First-principles data

Compound	Symmetry	Method	Mean atomic volume [Å³ per atom]	experiment
orthorhombic Ga₃PAs₂	Cmc2₁, #36	MACE-MPA-0+D3(BJ) (machine-learned potential)	22.1	-
monoclinic SnPb₂CdTe₄	P2/m, #10	DFT (PBEsol)	30.9	-
hexagonal SnBr₂	P6₃/m, #176	r2SCAN meta-GGA	34.1	-
tetragonal Zr₄NiGa	P4/mcc, #124	DFT-LDA	18.3	-
LaMnIn5	P4/mmm	r2SCAN meta-GGA	25.3	-
tetragonal CuInSnTe₄	I4̄, #82	DFT (PBEsol)	31.6	-
NdTe3	Cmcm	r²SCAN+D3(BJ)	31.0	NdTe3 (Ama2): volume = 30.64 Å³/atom (diffraction)
cubic Ba₂LuWO₆	Fm3̄m, #225	PET-OMat-S (machine-learned potential)	15.0	-
Sn2Mg2S3Te	P4mm	r2SCAN meta-GGA	25.7	-
monoclinic Sb₂Se₂S	Cm, #8	rev-vdW-DF2	26.2	-
AuNi3In	C2/m	DFT (PBEsol)	13.6	-
orthorhombic Sr₂PdLiAs₂	Amm2, #38	r2SCAN meta-GGA	23.6	-
tetragonal ordered Ta₂.₅Nb₀.₅Si₂	P4/m, #83	r2SCAN meta-GGA	15.7	-
triclinic RbK₂Br₃	P1, #1	PET-OMAD-S+D3(BJ) (machine-learned potential)	34.6	-
monoclinic ordered In₀.₂₅Al₀.₇₅As₀.₅Sb₀.₅	Cm, #8	r2SCAN meta-GGA	27.4	-
tetragonal NaAuC₂	P4/mmm, #123	r²SCAN+rVV10	17.5	-
orthorhombic HfNiSb	Pmma, #51	rVV10	21.6	-
cubic Rb₃SF	Pm3̄m, #221	HSE06 hybrid DFT	30.4	-
monoclinic Ga₅NPAs₃	Cm, #8	HSE06 hybrid DFT	19.6	-
orthorhombic LiSb₃O₄Cl₂	Amm2, #38	DFT (PBEsol)	16.2	-
rhombohedral Ca₃MgO₈	R3̄, #148	SevenNet-l3i5 (machine-learned potential)	12.5	-
LaTeO4F	C2/m	SevenNet-0 (machine-learned potential)	19.0	-
tetragonal CaPdPtAu₄	I4̄m2, #119	HSE06 hybrid DFT	18.7	-
CsRb2ScF6	Fm-3m	SevenNet-0 (machine-learned potential)	22.7	-